C2H4O (P21/c): calculated and measured properties

Volume: expt.: 8.99 Å³/atom (100 K, diffraction) | calculated: r2SCAN+rVV10 8.2 Å³/atom